First-principles data

formula; space group; case; measured; theory; remark; result
YBiO2I2; P4mm; -; -; DD-PBE0; -; calculated band gap 2.9 eV
MgZn3Te4; P-4m2; -; -; SevenNet-l3i5 (machine-learned potential); -; volume 31 Å³ per atom
Cs2CdH4; I4/mmm; -; -; PET-MAD-S 1.6+D3(BJ) (machine-learned potential); -; softest optical mode frequency at q = 0 (negative if unstable) 19.60 cm-1
Hf4ZrS9Te; P3m1; +3% uniaxial strain along [11-20]; -; rVV10; -; volume 24 Å³ per atom
GaO; #44; -; -; DFT (PBEsol); -; "a-axis length 3.085 Å; b 8.123 Å; c lattice constant 4.892 Å; density 4.645 g/cc; mean nearest-neighbour (NN) spacing 1.895 Å"
Ra2ZrSnO6; #225; -; -; DFT (PBEsol); doubtful; hole conductivity effective mass (directional harmonic mean) 1.268 m_e
LaAuZnGa2; I-4m2; -; -; r2SCAN meta-GGA; -; electronic density of states near the Fermi level (within about 0.2 eV) 0.351 states/eV per atom
Zn3V2O8; #2; at 15 gigapascals; Zn3V2O8 (Cmce) at ambient pressure: density 5000 kg/m³; r2SCAN meta-GGA; -; "density 5.389 g/cc; mean nearest-neighbour (NN) spacing 1.761 Å; minimum first-shell distance around V 1.673 Å; maximum first-shell bond length around vanadium 1.734 Å; volume strain ε_V -17.88 %"
HfSn2C3; #156; -; -; RPA@r2SCAN; -; ΔE_f 0.3 eV atom⁻¹
Be2Zn; Fd-3m; -; -; N12; -; "unscreened plasma energy averaged over polarisation directions 4.902 eV; mean ρ_0 × λ over crystal directions 18.71 10⁻¹⁶ Ω m²; Hill-averaged Poisson ratio 0.149; v_L (polycrystal) 7.615 km/s; isotropic aggregate V_S 4.890 km/s; θ_D^el 745.8 K"
Ru3LiSi2; #123; -; -; r2SCAN meta-GGA; -; product of resistivity and electron mean free path along the c direction 12.58 10⁻¹⁶ Ω m²
Li2B; #166; -; -; BLYP; -; electronic density of states near the Fermi level (within about 0.2 eV) 0.277 states/eV per atom
LiC; #71; -; volume 11.99 Å³/atom (diffraction); r2SCAN meta-GGA; -; volume 12 Å³ per atom
Mg3Zn2O5; #166; -; -; DFT (PBEsol); -; ε_s 15
VRe; Pm-3m; -; -; DFT (PBEsol); -; "e-ph coupling constant 0.358; electron mean free path at room temperature 11.56 nm"
Sr2CrNbO6; #12; at 6 gigapascals; -; HSE12; not the ground state; largest local spin magnetic moment μ_spin 2.544 Bohr magnetons